First-principles data

Crystal & Space group & lab value & Functional & Energy of formation [eV per atom] \\
\hline
Co2TiGe & Fm-3m & formation enthalpy = -237.2 kJ/mol (powder, 298 K, high-temperature direct synthesis calorimetry) & DFT-r2SCAN & -0.5 \\
TaFeSi & Pnma & - & DFT-r2SCAN & -0.5 \\
SrCaZn & Pnma & - & DFT-r2SCAN & -0.1 \\
HfMoN & P4/nmm & - & DFT-r2SCAN & -1.3 \\
La$_3$SnS$_6$ & Cm & - & r2SCAN+rVV10 & -2.0 \\
Mg$_6$SiO$_8$ & Fm$\bar{3}$m & - & DFT-r2SCAN & -3.0 \\
Sr$_2$La$_2$O$_5$ & Cmcm & - & r2SCAN+rVV10 & -3.4 \\
Sc6ZnTe2 & P-62m & - & DFT-r2SCAN & -0.7 \\
K$_2$MgSnTe$_4$ & I$\bar{4}$2m & - & DFT-HSE06 & -0.9 \\
RbPbAsO$_4$ & P2$_1$/m & - & r2SCAN+rVV10 & -1.7 \\
CaZnF4 & I41/a & - & PBE0 & -3.3 \\
SnP & I4mm & - & r2SCAN+rVV10 & 0.0 \\
TmMoO$_4$ & I4$_1$/amd & - & DFT-r2SCAN & -2.8 \\
Mn$_3$NiP$_2$ & Pmc2$_1$ & - & DFT-r2SCAN & -0.6 \\
Zn5SeS4 & I-4m2 & - & r2SCANh & -1.0 \\
PrRhGe3 & I4mm & - & DFT-r2SCAN & -0.7 \\
BaHg & Pm-3m & - & DFT-r2SCAN & -0.6 \\
Na2CuO2 & Immm & - & DFT-r2SCAN & -1.2 \\
K$_2$MnCr$_2$S$_6$ & C2/m & - & DFT-r2SCAN & -1.2 \\
K$_5$(CN$_2$)$_3$ & Im$\bar{3}$m & - & DFT-r2SCAN & -0.5 \\
Heusler YAu2In & Fm-3m & - & DFT-r2SCAN & -0.8 \\
Rb$_4$SnO$_3$ & Pbca & - & HSEsol & -1.3 \\
beta-MoB$_2$ & R$\bar{3}$m & MoB2 (phase not stated): formation enthalpy = -23 kcal/mol (298 K) & DFT-r2SCAN & -0.4 \\
TiW & Cmmm & - & DFT-r2SCAN & 0.0 \\